Computed values

crystal, symmetry, theory, remark, bulk modulus [GPa], experimental value
Cu2InScO4, C2/m, DFT (r2SCAN), -, 143, -
SrRhZn, P4/nmm, DFT-PBEsol, -, 50, -
Hf2Ti2CN3, P-3m1, SevenNet-0 (machine-learned potential), -, 291, -
AgHg2InSe2S2, Cm, PET-OMat-S (machine-learned potential), -, 43, -
LiNaAlGaS4, I-4, PET-OMat-S (machine-learned potential), -, 40, -
Cu5As, Cmmm, DFT (r2SCAN), -, 144, -
SrPtCuZn, R3m, DFT-PBEsol, -, 64, -
W2VMo3Cr2, I4mm, hybrid DFT (HSE06), -, 288, -
InCuHfSe3, Cmcm, DFT-PBEsol, -, 43, -
Mg2WO5, Cmcm, SevenNet-0 (machine-learned potential), -, 117, -
La2In2TeSe3, Pm, DFT-PBEsol, -, 61, -
CsAuS2, P4/mbm, PET-MAD-S 1.6+D3(BJ) (machine-learned potential), -, 30, -
NbRuMo4, Cmmm, DFT-PBEsol, -, 268, -
BaPtZn3, I4mm, DFT-PBEsol, -, 64, -
Zr2NbIn, P4/mmm, DFT-PBEsol, -, 115, -
FeCu4In, F-43m, DFT-PBEsol, not the ground state, 139, -
Hf2TiS2Se4, C2/m, rVV10, -, 37, -
VMoSi2, Pmm2, PET-OMAD-S (machine-learned potential), -, 186, -
calcium titanate (CaTiO3), R-3, DFT-PBEsol, -, 147, "CaTiO3 (orthorhombic perovskite, Pnma): bulk modulus = 181 GPa (300 K, high-pressure XRD equation of state)"
GaAlO3, R3c, DFT (r2SCAN), -, 246, -
AgCuGa2TeS3, Cm, PET-MAD-S 1.6+D3(BJ) (machine-learned potential), -, 66, -
In2SMoO8, Cmmm, DFT-PBEsol, -, 160, -
Al2GeS, I-42d, DFT-PBEsol, -, 66, -
La2PdGa, P4/mmm, DFT-PBEsol, -, 67, -